First-principles data

When Sr2HfRuO6 (space group C2/m) (-2% biaxial strain in the (001) plane) is calculated with MACE-MPA-0 (machine-learned potential), the atomic volume is 13.0 Å³ per atom.
When cubic perovskite barium titanium oxide (under biaxial strain of -2% in the (111) plane) is calculated with MACE-MPA-0+D3(BJ) (machine-learned potential), the atomic volume is 12.5 Å³ per atom. Measurements on unstrained BaTiO3 (Pm-3m) find a volume of 12.87 Å³/atom (diffraction).
We ran DFT (r2SCAN) on monoclinic HfO2 (space group P21/c) (-1.2% biaxial strain in the (001) plane) and found that its atomic volume is 11.2 Å³ per atom. In experiments on unstrained HfO2 (P21/c), the volume is 11.53 Å³/atom (diffraction).
We ran BLYP on TlCuZrN<sub>2</sub> (space group P-4m2) and found that its atomic volume is 19.7 Å³ per atom.
When NaAsSTe (space group Pmm2) is calculated with PET-OMAD-S (machine-learned potential), the atomic volume is 23.5 Å³ per atom.
We ran PET-OMat-S+D3(BJ) (machine-learned potential) on ordered GaTe<sub>0.5</sub>Se<sub>0.5</sub> (space group R3m) and found that its atomic volume is 27.1 Å³ per atom.
We ran DFT (PBE) on galena (lead sulphide) (input structure in space group R3m) and found that its atomic volume is 27.5 Å³ per atom. In experiments on PbS (Fm-3m), the volume is 25.98 Å³/atom (200 K, diffraction).
We ran DFT (LDA) on indium tribromide (space group P2<sub>1</sub>/c) and found that its atomic volume is 31.2 Å³ per atom. When InBr3 (C2/m) is measured, the volume is 30.33 Å³/atom (diffraction).
We ran DFT (PBEsol) on RhRu<sub>2</sub>Ag (space group P3m1) and found that its atomic volume is 14.2 Å³ per atom.
We ran DFT (PBEsol) on VRu2IrO8 (space group Imm2) (at 10 GPa) and found that its atomic volume is 9.9 Å³ per atom.
When ordered Ga<sub>0.5</sub>Al<sub>0.5</sub>BN<sub>2</sub> (space group P3m1) (at a pressure of 4 GPa) is calculated with rev-vdW-DF2, the atomic volume is 8.0 Å³ per atom.
When ordered Hf<sub>0.5</sub>Zr<sub>0.5</sub>ReSi (space group Amm2) (under uniaxial strain of -0.75% in the [100] direction) is calculated with DFT (PBE), the atomic volume is 16.0 Å³ per atom.
We ran MACE-MPA-0 (machine-learned potential) on In<sub>2</sub>NiSn (space group P3m1) and found that its atomic volume is 22.6 Å³ per atom.
When GaNbS<sub>4</sub> (space group P2/m) (under biaxial strain of -1.5% in the (100) plane) is calculated with PBE+D3(BJ), the atomic volume is 19.0 Å³ per atom.
When η2-AlCu (input structure in space group P-1) is calculated with DFT (PBEsol), the atomic volume is 13.9 Å³ per atom. As measured, AlCu (C2/m) has a volume of 14.03 Å³/atom (diffraction).
We ran rVV10 on β-tridymite SiO2 (space group P63/mmc) and found that its atomic volume is 17.3 Å³ per atom. In the lab, SiO2 (P63/mmc) shows a volume of 15.23 Å³/atom (diffraction).